CoNiGeSi [Pm] by DFT-PBE → average volume per atom 13 Å³/atom
anti-Ruddlesden-Popper Ca₄Sb₂O, (001)-plane biaxial strain: +0.8% by DFT-PBEsol → lattice strain Δd/d_0 of the (001) planes -0.471 %
Ge2SnN4 [P21/m] by MACE-MPA-0 (machine-learned potential) → Debye characteristic temperature from elastic data 425.5 K
ScLuAl₂O₆ [P3̄m1], shear strain of +1.5% between the [0001] and [11̄00] directions by PET-OMat-S+D3(BJ) (machine-learned potential) → total energy per atom referenced to zero strain 1.057 meV atom⁻¹, shearing stress 2.067 GPa
Ba₂ZrPbO₆ [P4/mmm] by DFT-PBEsol (remark: doubtful) → hole effective mass (harmonic mean over directions) 1.129 mₑ
Zr3GeO8 [Immm], -2% uniaxial strain along [010] by DFT-PBE → total energy per atom referenced to zero strain 5.982 meV atom⁻¹, applied uniaxial stress (σ > 0 for tension) -7.584 GPa
CuAu-ordered GaInSb₂ [P4̄m2] by DFT-PBEsol (remark: without LO-TO splitting) → ω_max(Γ) 200 cm⁻¹
FeCoNiAl [P4mm] by DFT-PBEsol → magnetization M 1.1 Bohr magnetons per atom
FeIr₃Ni₃Ge [P4mm] by MACE-MPA-0 (machine-learned potential) (remark: not the ground state; without LO-TO splitting) → ω_max(Γ) 222 cm⁻¹
Mo₂SeTe₃ [P3m1], under uniaxial strain of -1.6% in the [0001] direction by rev-vdW-DF2 → total energy per atom referenced to zero strain 1.121 meV atom⁻¹, applied uniaxial stress (σ > 0 for tension) -0.873 GPa
scheelite-type AgTcO₄, pressurized to 3 GPa by hybrid DFT (HSE06) → calculated minimum direct band gap 2.672 eV
NbVCSn [P3m1], pressurized to 12 GPa by DFT-PBE → average volume per atom 16 Å³/atom
In₂AlAs₃ [I4̄m2], under uniaxial strain of -3% in the [110] direction by HSE06@PBE → calculated minimum direct band gap 0.855 eV
LiZrNbAg [Pmm2], (100)-plane biaxial strain: +1% by PBEsol+D3(BJ)-ATM (remark: doubtful) → total energy per atom referenced to zero strain 2.207 meV atom⁻¹
MgZn₅S₄Te₂ [P3m1] by PET-OMAD-S (machine-learned potential) → average volume per atom 23 Å³/atom
HfTiO₄ [I4̄m2], pressurized to 10 GPa by DFT (LDA) → dilatation ΔV/V -4.594 %
ScGaN₂ [R3̄m] by optB88-vdW → average volume per atom 11 Å³/atom
rutile WO₂ [P4₂/mnm] by LAK → density of states N(E) averaged over approximately E_F ± 0.2 eV 0.225 states/eV per atom
ScCu₂ [I4/mmm], (001)-plane biaxial strain: +0.8% by PET-MAD-S 1.6 (machine-learned potential) → total energy per atom referenced to zero strain 0.829 meV atom⁻¹, average in-plane stress (σ_xx + σ_yy)/2 (tensile > 0) 1.114 GPa
RbLiTa₂O₆ [R32] by DFT-PBE (remark: doubtful) → hole effective mass (harmonic mean over directions) 1.847 mₑ
TaHfSe₄ [P6̄m2] by PBE+D3(BJ) → crystallographic density D_x 8.437 g/cm^3, average distance from each atom to its closest neighbor 2.637 Å, lattice parameter a 3.524 Å, lattice parameter c 12.36 Å, average distance from the Hf site to its 6 nearest neighbors 2.658 Å
Ba2FeTaO6 [P4/mmm], at 12 GPa by PET-OMat-S (machine-learned potential) → average volume per atom 13 Å³/atom
NiCu₂ [I4/mmm], (001)-plane biaxial strain: +0.8% by DFT-PBE (remark: doubtful) → density of states N(E) averaged over approximately E_F ± 0.2 eV 0.669 states/eV per atom
Mg3CdZn2S6 [P3m1], on the lattice of Mg3CdZn2Se6 by MS2 → hole effective mass (harmonic mean over directions) 0.671 mₑ
MnTe [P6₃/mmc] by SevenNet-0 (machine-learned potential) (remark: doubtful: it relaxed to a cell whose proportions differ from the given one's by over 8%; without LO-TO splitting) → ω_max(Γ) 159 cm⁻¹; vs lab value: MnTe (F-43m): highest zone-centre phonon = 190 cm⁻¹ (film, 17 K, Raman scattering)
WNbS2Se2 [P3m1] by TPSS → DOS(E_F) 0.484 states/eV per atom
ZrO₂ [Pca2₁] by DFT (r2SCAN) → calculated band gap 4.4 eV; vs lab value: ZrO2 (phase not stated): band gap = 5.6 eV (nominal reported gap)
CaLaV₂O₆ [P2₁] by PBE+U → lattice parameter a 5.534 Å, cell parameter along the b axis 5.476 Å, lattice parameter c 7.842 Å, β (conventional cell) 90.50 °
rhombohedral BaTiO₃, under uniaxial strain of -0.5% in the [0001] direction by DFT-PBE (remark: without LO-TO splitting) → ω_max(Γ) 535 cm⁻¹; vs lab value: unstrained BaTiO3 (R3m): highest zone-centre phonon = 522 cm⁻¹ (single crystal, Raman scattering)
hexagonal BaVS₃ [P6₃/mmc] by DFT-PBE → ΔE_f -1.4 eV/atom
Sn₂SbAuTe₅ [P3m1] by DFT-PBEsol → calculated band gap 0.0 eV
Ta₂WCN₂ [Pm] by PET-MAD-S 1.6 (machine-learned potential) → average volume per atom 11 Å³/atom